First-principles data

Calculations on α-B (R-3m, no. 166) (biaxially strained by -1.6% in the (10-10) plane) with PET-OMAD-S (machine-learned potential) yield an E<sub>strain</sub> of 6.521 meV/atom and an average in-plane stress (σ<sub>xx</sub> + σ<sub>yy</sub>)/2 (tensile > 0) of -9.380 GPa.
With PBEsol, we obtain for HfTa2CN2 (P3m1) an elastic stiffness constant C<sub>33</sub> of 478.0 GPa, an elastic stiffness constant C<sub>44</sub> of 234.1 GPa, a direction-averaged ω<sub>p</sub> of 8.115 eV, a bare in-plane plasma frequency ω<sub>p</sub>,ab of 8.246 eV, an ω<sub>p</sub> ∥ c of 7.848 eV and a direction-averaged resistivity scaling figure of merit (ρ<sub>0λ</sub>) of 6.786 10⁻¹⁶ Ω m².
Calculations on HfZr2CN2 (P3m1) with PET-OMAD-S (machine-learned potential) yield an average volume per atom of 12.0 Å³ per atom.
With LDA, we obtain for ScB2 (P6/mmm) (on the lattice of YB2) a bulk elastic modulus of 95 GPa. Experimentally, ScB2 (P6/mmm) has a bulk modulus of 196 GPa (powder, high-pressure X-ray diffraction).
With PBE, we obtain for Cu<sub>2</sub>NbTi (P-6m2, no. 187) a heat of formation of 0.17 eV atom⁻¹.
With vdW-DF2, we obtain for Ni<sub>3</sub>Ta (I4/mmm, no. 139) (at the lattice parameters of TaGa<sub>3</sub>) a net magnetization of 0.00 Bohr magnetons per atom.
Calculations on rock-salt BaS (biaxially strained by +1.5% in the (111) plane) with revPBE yield an average volume per atom of 34.9 Å³ per atom. When unstrained BaS (Fm-3m) is measured, the volume is 32.58 Å³/atom (diffraction).
With PBEsol, we obtain for BGaP<sub>2</sub> (R3m, no. 160) (+5.4% [0001]/[1-100] shear strain) an average nearest-neighbour interatomic distance of 2.062 Å, a minimum first-shell coordination distance d<sub>min</sub> of Ga of 2.239 Å and a distance from gallium to the furthest atom in its first coordination sphere of 2.334 Å.
With PBEsol, we obtain for C<sub>2</sub>HfNb (P4/mmm, no. 123) a bulk elastic modulus of 288 GPa.
With GW (G0W0@PBE), we obtain for AlHO<sub>2</sub> (Pmn2<sub>1</sub>, no. 31) (biaxially strained by +1.5% in the (001) plane) a theoretical bandgap of 8.48 eV.
Calculations on CMoNbSi (P-6m2, no. 187) with r2SCAN yield an average volume per atom of 13.3 Å³ per atom.
With PBE+D2, we obtain for cubic AsB (biaxially strained by -2.4% in the (111) plane) a hole eff. mass (directional harmonic avg.) of 0.241 m₀, an E<sub>strain</sub> of 18.81 meV/atom and an average in-plane stress (σ<sub>xx</sub> + σ<sub>yy</sub>)/2 (tensile > 0) of -9.559 GPa.
With MS2, we obtain for Li<sub>3</sub>Sb (Fm-3m, no. 225) (biaxially strained by +0.8% in the (001) plane) an electron band mass of 0.36 m₀.
With PW91, we obtain for AlInO<sub>3</sub> (R3m, no. 160) (biaxially strained by -2.4% in the (0001) plane) an electron band mass of 0.26 m₀.
Calculations on L11 PtCu (R-3m) with PBE yield an electronic density of states near the Fermi level (within about 0.2 eV) of 0.424 states/eV per atom, an average v<sub>F</sub> of 7.426 10⁵ m/s, a direction-averaged ω<sub>p</sub> of 6.946 eV, a bare in-plane plasma frequency ω<sub>p</sub>,ab of 7.786 eV, an ω<sub>p</sub> ∥ c of 4.850 eV and a direction-averaged resistivity scaling figure of merit (ρ<sub>0λ</sub>) of 8.225 10⁻¹⁶ Ω m².
With PBEsol, we obtain for α-Hf (P = 6 GPa) (remark: without LO-TO splitting) a highest phonon wavenumber at q = 0 (without LO–TO splitting) of 123 cm^-1.
With LDA, we obtain for CuAu-ordered GaInP<sub>2</sub> (biaxially strained by -1% in the (001) plane) a hole eff. mass (directional harmonic avg.) of 0.164 m₀, an E<sub>strain</sub> of 1.646 meV/atom and an average in-plane stress (σ<sub>xx</sub> + σ<sub>yy</sub>)/2 (tensile > 0) of -1.198 GPa.
With PBEsol, we obtain for Al<sub>2</sub>BInN<sub>4</sub> (P-42m, no. 111) (-1% strain applied along the [001] axis) an elastic stiffness constant C<sub>13</sub> of 160.8 GPa, an elastic stiffness constant C<sub>33</sub> of 301.9 GPa, an elastic stiffness constant C<sub>44</sub> of 157.3 GPa, an E<sub>strain</sub> of 0.695 meV/atom, a tension-positive uniaxial stress of -2.026 GPa and a ν (Hill average) of 0.266.
Calculations on Pt2Al3 (P-3m1) (+3% biaxial strain in the (0001) plane) with r2SCAN yield an average volume per atom of 16.6 Å³ per atom.
With PET-OMAD-S (machine-learned potential), we obtain for AgAl (P-3m1, no. 164) an elastic stiffness constant C<sub>44</sub> of 10.25 GPa, a ν (Hill average) of 0.408, a v<sub>L</sub> (polycrystal) of 4.263 km/s, a polycrystalline transverse sound velocity of 1.678 km/s and an elastic Debye temperature θ<sub>D</sub> of 223.4 K.
Calculations on Ca<sub>3</sub>La (Pm-3m, no. 221) with PBEsol (remark: doubtful) yield an electronic density of states near the Fermi level (within about 0.4 eV) of 1.742 states/eV per atom.
With LDA, we obtain for CsCl-type RuTi an average volume per atom of 13.8 Å³ per atom. As measured, it has a volume of 14.42 Å³/atom (diffraction).
With WC, we obtain for NbSiTa (P3m1, no. 156) an electronic density of states near the Fermi level (within about 0.2 eV) of 0.485 states/eV per atom and an average v<sub>F</sub> of 5.402 10⁵ m/s.
With GFN1-xTB (tight binding), we obtain for c-BN (-3% strain applied along the [110] axis) an E<sub>strain</sub> of 15.05 meV/atom and a tension-positive uniaxial stress of -27.91 GPa.